First-principles data

hexagonal Al₃Gd₁₀Ru (space group P6₃/mmc)
functional: PBE+U
volume per atom: 28.2 Å3/atom

Hf4CN3 (space group R-3m), +3% uniaxial strain along [0001]
functional: PET-OMat-S (machine-learned potential)
volume per atom: 12.1 Å3/atom

tetragonal Ge₅Pb₂Si₃ (space group I4̄m2)
functional: PET-MAD-S 1.6 (machine-learned potential)
volume per atom: 25.2 Å3/atom

Cd2Be2ZnTe5 (space group R3m)
functional: SevenNet-0 (machine-learned potential)
volume per atom: 29.1 Å3/atom

W3Mo2C5 (space group Cm), +0.75% biaxial strain in the (100) plane
functional: SevenNet-0 (machine-learned potential)
volume per atom: 10.6 Å3/atom

tetragonal HfO₄Ti (space group I4̄m2)
functional: SevenNet-0 (machine-learned potential)
volume per atom: 13.0 Å3/atom

monoclinic As₄Mg₄RbY (space group P2/m)
functional: MACE-MPA-0 (machine-learned potential)
volume per atom: 24.9 Å3/atom

θ-NTa (space group P6̄m2), +1.6% strain applied along the [11̄00] axis
functional: MACE-MPA-0 (machine-learned potential)
volume per atom: 10.9 Å3/atom
experiment: unstrained NTa (P-6m2): volume 10.78 Å³/atom (diffraction)

MgCuO2 (space group P4/mmm)
functional: vdW-DF-cx
volume per atom: 10.2 Å3/atom

monoclinic N₈Si₅Zr (space group Pm)
functional: GGA-PBEsol
volume per atom: 11.5 Å3/atom

ZrTe2 (space group Pa-3)
functional: DFT-LDA
volume per atom: 28.5 Å3/atom

monoclinic Mo₂S₃Se (space group C2/m), biaxially strained by +1.6% in the (100) plane
functional: PBE+D3(BJ)
volume per atom: 18.4 Å3/atom